DFT results

1. NiCuAl, (110) film, about 12 Å thick, with In for the outermost Al: DFT (PBEsol) density of states within about 0.2 eV of the Fermi energy 0.468 states/eV per atom
2. cadmium zinc chloride CdZnCl4 (C2/m), two-dimensional crystal, 1L: HSE06@PBE theoretical band gap Eg 5.47 eV
3. Sn3GeO8 (Immm): vdW-DF-cx (remark: doubtful: it includes the strain energy of another functional's geometry) formation energy -1.83 eV/atom
4. LiB2C4 (Cmmm): DFT (PBE) cell length a 4.575 Å, lattice parameter b 7.866 Å, lattice constant c 3.700 Å
5. (100)-oriented Te5Se surface (P2), d_slab = 17.4 Å: rSCAN VBM depth below vacuum 5.23 eV
6. strontium gallium tantalum oxide Sr2GaTaO6 (I4/m): DFT (r2SCAN) V/N 12.3 A^3/atom [measured: volume 12.27 Å³/atom (298 K, diffraction)]
7. GeS2 (C2/m), substitutional bismuth impurity at the germanium site, 1-in-12 replacement: r2SCAN+D3(BJ) theoretical largest Eg near the Fermi energy 1.308 eV, theoretical HOMO-LUMO gap 0.350 eV [measured: undoped GeS2 (phase not stated): band gap 3.4 eV]
8. (0001)-oriented intermetallic Cu3Sn surface (P63/mmc), d_slab = 6.4 Å: BLYP density of states within about 0.2 eV of the Fermi energy 0.467 states/eV per atom
9. Co, (10-10)-oriented film, approximately 11 Å thick, with Fe on the outermost Co sites: DFT (PBE) density of states within about 0.2 eV of the Fermi energy 1.007 states/eV per atom, spin polarisation near the Fermi level -70.33 %, max. atomic spin moment ms 2.790 Bohr magnetons
10. tantalum oxide Ta2O5 (Pmmn), (010) surface plane, d_slab = 13.0 Å: DFT (PBEsol) VBM depth below vacuum 5.64 eV
11. WNbS2Se2 (P3m1), substitutional phosphorus impurity at the selenium site (next to 3 Nb), 1-in-8 replacement: GFN1-xTB (tight binding) density of states within about 0.4 eV of the Fermi energy 0.594 states/eV per atom
12. Ba2AlSb, (010) film, about 10 Å thick (on the ordered crystal's own axes), with Bi for the outermost Sb: DFT (PBEsol) electron work function 2.90 eV
13. potassium lanthanum molybdenum oxide KLaMoO4 (P4/nmm), substitutional bismuth impurity at the molybdenum site, 1-in-4 replacement: DFT (PBEsol) cell length a 3.971 Å, lattice constant c 13.73 Å, mean distance between the dopant and its 6 nearest neighbours 2.373 Å, relative change in volume per atom 6.657 %
14. MoPtNi (Imm2): PET-OMat-S (machine-learned potential) Voigt–Reuss–Hill shear modulus 103.5 GPa, VRH Young's modulus 271.9 GPa
15. Ga4AsSb3 (R3m), substitutional silicon impurity at the arsenic site, 1-in-4 replacement: PBE+D3(BJ) (remark: doubtful) density of states within about 0.4 eV of the Fermi energy 0.123 states/eV per atom
16. BiAsO4 (I41/a), (001) surface, 11.6 Å film: LAK theoretical band gap Eg 3.28 eV